Calculated properties

Compound  Space group  Case  experiment  Functional  Remark  Result
orthorhombic HfSnO4 (100)  #65  film 10.2 angstroms in thickness  -  MS2  -  CBM depth below vacuum 5.96 eV
cubic CaMgRb2F6  #225  -  -  PBE+D3  -  bulk modulus B0 56 GPa
nickeline (nickel monoarsenide)  -  neutral antisite Ni on the As sublattice, 32-atom supercell  -  r2SCAN meta-GGA  -  density of states within about 0.4 eV of the Fermi energy 0.615 states/eV per atom
monoclinic RuNiSi4  #12  -  -  PET-OMat-S (machine-learned potential)  without LO-TO splitting  ω_max(Γ) 399 cm-1
orthorhombic InGaAlAs3  #44  -  -  PET-OMat-S (machine-learned potential)  -  E_form -0.33 eV atom⁻¹
PdNiGeSi  Pmn21  (010) surface, 17.2 Å film  -  DFT (PBE)  -  density of states within about 0.2 eV of the Fermi energy 0.426 states/eV per atom
orthorhombic Hf2Ti2NbN5  #44  neutral N vacancy defect (site 5 of 5), 50 atoms per supercell, pure elements as reference  -  PET-OMat-S (machine-learned potential)  -  ΔEf 2.50 eV
monoclinic IrNi2Cu2Al5  #8  -  -  r2SCAN meta-GGA  -  V/N 13.7 A^3/atom
pyrite-type iridium disulphide  -  substitutional Ru impurity at the Ir site, 1-in-8 replacement  -  DFT (PBE)  doubtful  density of states within about 0.4 eV of the Fermi energy 0.652 states/eV per atom
orthorhombic tantalum(V) oxide (Ta2O5)  #59  substitutional Mo impurity at the Ta site, 12.5% Mo doping  -  HSEsol  -  computed HOMO-LUMO gap 1.598 eV
α-germanium(II) selenide  #62  2D sheet, 3 ML  GeSe (Pnma): band gap = 1.26 eV (nanostructure, 4 layers, diffuse reflectance)  DFT (PBEsol)  -  computed energy band gap 0.85 eV
rhombohedral GeSi3  #166  neutral antisite Si on the Ge sublattice, 32-site supercell, μ_Si at the Si-rich limit  -  r2SCAN+D3(BJ)  doubtful: it includes the strain energy of another functional's geometry  ΔEf 3.01 eV
wurtzite LiBr  P63mc  -  LiBr (phase not stated): density = 3.464 g/cm³ (298 K, cubic)  DFT (PBEsol)  -  cell parameter a 4.162 Å; c 6.644 Å; ρ 2.894 g/cm³; average nearest-neighbor distance 2.529 Å; separation of the closest pair of atoms 2.529 Å
chalcopyrite magnesium silicon nitride (110)  -  film 8.2 angstroms in thickness  -  HSE06@PBE  -  valence band maximum below the vacuum level 6.22 eV
monoclinic Zr3Ti2N5  #12  -  -  DFT (PBE)  -  E_form -1.70 eV atom⁻¹
LaCu2In  -  (110) thin film, t ≈ 7 Å, outermost In atoms replaced with Sc  -  r2SCAN meta-GGA  -  workfunction 2.91 eV
trigonal TiSiC2 (11-20)  #156  film 6.5 angstroms in thickness  -  SevenNet-l3i5 (machine-learned potential)  -  γ_surf 1.68 J/m^2
fcc Ir  Fm-3m  -  volume = 14.15 Å³/atom (diffraction)  MACE-MPA-0 (machine-learned potential)  -  V/N 14.3 A^3/atom
rhombohedral MgCdSSe (11-20)  #160  film 4.2 angstroms in thickness  -  WC  -  valence band maximum below the vacuum level 6.30 eV
orthorhombic hafnium germanate (HfGeO4)  #65  (100) facet, film 12.9 angstroms in thickness  -  DFT-LDA  -  γ_surf 1.20 J/m^2
orthorhombic Be6P2BiAs  #42  -  -  r2SCAN meta-GGA  -  computed energy band gap 0.00 eV
w-indium mononitride (11-20)  -  film 5.4 angstroms in thickness  -  PW91  doubtful: it includes the strain energy of another functional's geometry  γ_surf 1.32 J/m^2
Sn3PbSe3S  P4/mmm  -  -  r2SCAN meta-GGA  -  bulk modulus B0 55 GPa
monoclinic PtPd3SiGe3  #6  neutral Ge self-interstitial, 32-atom supercell  -  DFT (PBE)  -  largest displacement of a host atom 2.066 Å
orthorhombic PtNiGe2 (100)  #31  film 3.6 angstroms in thickness  -  DFT (PBEsol)  -  average nearest-neighbor distance 2.461 Å; film thickness measured between the outermost atomic centers 2.785 Å; separation of the closest pair of atoms 2.461 Å
orthorhombic Ni2AlAs (010)  #26  film 5.6 angstroms in thickness  -  DFT (PBEsol)  -  density of states within about 0.2 eV of the Fermi energy 0.580 states/eV per atom
monoclinic La2Ti2SiO9  #12  substitutional Y impurity at the La site (7-fold site), 1-in-4 replacement  -  PBEsol0  -  computed largest gap near EF 4.943 eV; computed HOMO-LUMO gap 4.943 eV
trigonal InAlN2 (11-20)  #156  film 5.0 angstroms in thickness  -  PBE+D3  doubtful: it includes the strain energy of another functional's geometry  γ_surf 1.70 J/m^2
trigonal MoSeTe  #164  2D sheet, 3 ML  -  optB88-vdW  -  computed energy band gap 0.61 eV
monoclinic HfSSe  #8  2D sheet, 2 ML  -  PBE0@PBE  -  CBM depth below vacuum 4.46 eV
monoclinic WMo3S8  #8  substitutional Nb impurity at the Mo site (site 2 of 2), 1-in-6 replacement  -  r2SCAN+D3(BJ)  -  cell parameter a 6.393 Å; b-axis lattice constant 24.38 Å; c 3.196 Å; average nearest-neighbor distance at the 6-coordinate dopant site 2.435 Å; per-atom volume change ΔV/V0 0.492 %
SnGeO4  Cmmm  neutral Ge-on-Sn antisite, 24-atom cell, from the pure elements  -  DFT (PBE)  doubtful: it includes the strain energy of another functional's geometry  ΔEf -0.03 eV